Calculated properties

Mo₃NbSe₈ (Pmm2)
functional: rVV10
average DOS within approximately ±0.4 eV of the Fermi level: 0.364 states/eV per atom

Cd₂MgS₃(100) surface (Pmn2₁), slab thickness = 8.2 Å
functional: PET-MAD-S 1.6 (machine-learned potential)
surface energy σ: 0.5 J m-2

CuAl (P-6m2)
functional: GGA-PBE
average DOS within approximately ±0.4 eV of the Fermi level: 0.269 states/eV per atom

In₂Pt₃(0001) surface (P6₃/mmc), slab thickness = 13.7 Å
functional: GGA-PBEsol
remark: doubtful
average DOS within approximately ±0.2 eV of the Fermi level: 0.405 states/eV per atom

wurtzite indium(III) antimonide
functional: r²SCAN
volume: 35 A^3/atom
experimental value: InSb (F-43m): volume = 34.12 Å³/atom (diffraction)

Ag₃Li (P6₃/mmc), +3% biaxial strain in the (0001) plane
functional: GGA-PBEsol
remark: doubtful
average DOS within approximately ±0.4 eV of the Fermi level: 0.257 states/eV per atom

WZ indium(III) arsenide(112̄0) surface, slab thickness = 8.7 Å
functional: GGA-PBE
mean nearest-neighbour distance: 2.645 Å
geometric slab thickness excluding atomic radii: 7.029 Å
minimum distance between any two atoms: 2.628 Å

D023-Ga₃Zr (I4/mmm)
functional: WC
remark: doubtful: it includes the strain energy of another functional's geometry
formation enthalpy: -0.5 eV/atom

silicon carbide (SiC) (P3m1), P-on-Si substitution (P_Si) (site 3 of 5), 1 out of 20
functional: GGA-PBE
ΔE_sub: 1.8 eV

orthorhombic tin(II) sulfide(110) surface (Pnma), slab thickness = 9.5 Å
functional: HSEsol
electron affinity χ: 4.2 eV
experimental value: SnS (Pnma): electron affinity = 3.65 eV (single crystal, 300 K, XPS and IPES)

PbCdSTe(112̄0) surface (R3m), slab thickness = 6.3 Å
functional: HSE06@PBE
theoretical bandgap energy: 2.5 eV

aluminum nitride (AlN), ultrathin sheet
functional: GGA-PBEsol
electron affinity χ: 2.5 eV

gold (Au) (Fm3̄m), (110) face, slab thickness = 13.0 Å
functional: GGA-PBE
E_vac − EF: 5.0 eV
experimental value: work function = 5.2 eV (fcc, single crystal, (110) face)

alpha-Al2O3 (R-3c), V substituting for Al, 1 in 16
functional: mBJ
remark: doubtful
theoretical width of the largest electronic gap close to EF: 3.361 eV
experimental value: undoped Al2O3 (α, R-3c): band gap = 8.8 eV (direct)

ordered Hf₀.₂₅Zr₀.₇₅N (Pm3̄m), Ti-on-Hf substitution (Ti_Hf), 1 out of 4
functional: GGA-PBEsol
average DOS within approximately ±0.4 eV of the Fermi level: 0.312 states/eV per atom

ZnSn₃O₄ (Pmm2)
functional: PBE+D3(BJ)
volume: 17 A^3/atom

ordered SnS₁.₅Te₀.₅ (R3̄m)
functional: GGA-PBEsol
mass per unit volume: 5.008 g/cc
mean nearest-neighbour distance: 2.640 Å
cell parameter a: 7.722 Å
c lattice constant: 17.77 Å
average distance between Te and its 3 nearest neighbours: 2.897 Å

HfSSe (P3m1)
functional: PBE+D3(BJ)
volume: 23 A^3/atom

MnCsP(100) surface (P4/nmm), slab thickness = 9.5 Å
functional: GGA-PBEsol
theoretical bandgap energy: 0.0 eV

HgInGaTe4 (I-4)
functional: r²SCAN
cell parameter a: 6.356 Å
c lattice constant: 12.08 Å

ZrTe2 (P-3m1), sheet, 4 layers
functional: WC
E_vac − EF: 5.0 eV

PdNi3 (P21/m)
functional: SevenNet-l3i5 (machine-learned potential)
volume: 12 A^3/atom

lithium gallium sulfide (LiGaS₂) (I4̄2d)
functional: GGA-PBE
formation enthalpy: -1.0 eV/atom

ordered Zr₀.₅Ti₀.₅S₂(010) surface (P2₁/m), slab thickness = 7.3 Å
functional: HSE
theoretical bandgap energy: 1.8 eV